DFT results

[hybrid DFT (HSE06)] FeSO4 (C2/c): largest local magnetic moment (spin contribution) = 3.712 Bohr magnetons, optical transition energy (median) = 13.50 eV [measured: FeSO4 (orthorhombic, Cmcm): ordered moment = 4.1 μB (for Fe, 4.2 K)]
[DFT (r2SCAN)] MgV2O5 (No. 63), at 3 GPa: largest local magnetic moment (spin contribution) = 1.020 Bohr magnetons
[optB86b-vdW+U] Ca2CrSbO6 (No. 12), spins parallel: largest local magnetic moment (spin contribution) = 2.885 Bohr magnetons [measured: Ca2CrSbO6 (P21/c): ordered moment = 2.6 μB (for Cr, low-temperature neutron powder diffraction)]
[DFT (r2SCAN)] FeBi2PbO6 (No. 146), R3 order with 100% unlike pairs: largest local magnetic moment (spin contribution) = 3.942 Bohr magnetons